Simulation summary

PBE gives Fe3C4 in No. 227 (remark: doubtful: it includes the strain energy of another functional's geometry) a ΔHf of 1.10 eV atom⁻¹.
PET-MAD-S 1.6 (machine-learned potential) gives SnGeSi4 in No. 20 an atomic volume of 22.8 Å^3/atom.
revPBE gives zinc-blende mercury(II) oxide an atomic volume of 18.7 Å^3/atom. Measurements on HgO (Imm2) find a volume of 16.13 Å³/atom (diffraction).
PBEsol gives ordered AlP0.6As0.4 in No. 8 a ΔHf of -0.51 eV atom⁻¹.
PBE predicts that SmCuGa3 in No. 119 has a density of electronic states g(E) within roughly 0.2 eV on either side of the Fermi level of 1.797 states/eV per atom, a spin polarization ratio near the Fermi energy of 80.87 % and a maximum spin magnetic moment on a single atom of 5.420 μ_B.
HSE06 gives YGa2InN4 in No. 10 a calculated bandgap of 1.31 eV.
r2SCAN gives half-Heusler LuPtBi in F-43m an atomic volume of 24.2 Å^3/atom.
PBEsol predicts that Al2S3 (aluminium sulfide) in No. 167 has an orientationally averaged effective hole mass (harmonic average) of 0.657 m₀.